Calculated properties

1. V2BaNaO5 (space group P4/mmm): r²SCAN bulk modulus 117 GPa
2. Cu2SiS3 (space group Imm2): r²SCAN bulk modulus 89 GPa
3. Ba3Fe2Sc2As2O5 (space group I4/mmm): r²SCAN bulk modulus 88 GPa
4. MoB2O6 (space group P1): r²SCAN bulk modulus 40 GPa
5. In5Cu2Ni2Co6Ti5 (space group I-4m2): GGA-PBEsol bulk modulus 164 GPa
6. TcTa2K3O8F (space group Cmcm): r²SCAN bulk modulus 149 GPa
7. CrMn3Ga2 (space group P4mm): GGA-PBEsol bulk modulus 209 GPa
8. NaSrCd2GeBi (space group P21/m): r²SCAN bulk modulus 39 GPa
9. Al2Ge2O7 (space group P-1): r²SCAN bulk modulus 226 GPa
10. Al2MgSiC3 (space group Pnma): r²SCAN bulk modulus 161 GPa
11. MoSi2-type FeAl2 (space group I4/mmm), no spin: r²SCAN bulk modulus 164 GPa
12. Cr3CoNiSiC (space group F-43m): r²SCAN bulk modulus 191 GPa
13. Bi2Ga4SrSb2 (space group P-3m1): r2SCAN+rVV10 bulk modulus 46 GPa
14. HgCdSe2 (space group Pna21): r2SCAN+rVV10 bulk modulus 53 GPa
15. Cd2Zr3B4 (space group R-3m): r²SCAN bulk modulus 137 GPa
16. VGa3O7 (space group R3m): r²SCAN bulk modulus 153 GPa
17. Fe9F31 (space group P1): r2SCAN+U bulk modulus 35 GPa
18. Ba2SiAs4 (space group I-42d): r2SCAN+rVV10 bulk modulus 48 GPa
19. barium cuprate (space group Cmcm): r2SCAN+U bulk modulus 78 GPa [measured: BaCuO2 (Im-3m): bulk modulus 114 GPa]
20. Ti4Cr2La9N18 (space group C2/m): r²SCAN bulk modulus 148 GPa
21. Mn2Ba2F11 (space group P3_2): r2SCAN+U bulk modulus 40 GPa
22. copper monoselenide (space group P-3m1): r²SCAN bulk modulus 74 GPa
23. NaYAu2As2 (space group Pnnm): r2SCAN+rVV10 bulk modulus 75 GPa
24. spinel Sn3N4 (space group Fd-3m): r²SCAN bulk modulus 187 GPa [measured: bulk modulus 158 GPa (powder, high-pressure X-ray diffraction in argon)]
25. MgLi5SbTe2 (space group P3m1): r2SCAN+rVV10 bulk modulus 31 GPa
26. Al3Mn5V8 (space group R3m): r²SCAN bulk modulus 96 GPa
27. GaCoPt2 (space group I4/mmm): r²SCAN bulk modulus 213 GPa
28. TiNiB6N6F6 (space group P312): r2SCAN+rVV10 bulk modulus 94 GPa
29. Sr3As4O12Cl2 (space group R-3): r2SCAN+rVV10 bulk modulus 94 GPa
30. GeSb2Po2Te2 (space group R-3m): r2SCAN+rVV10 bulk modulus 38 GPa
31. CuFeSrAs2 (space group P3m1): r²SCAN bulk modulus 66 GPa
32. KCuS (space group Pnma): r2SCAN+rVV10 bulk modulus 20 GPa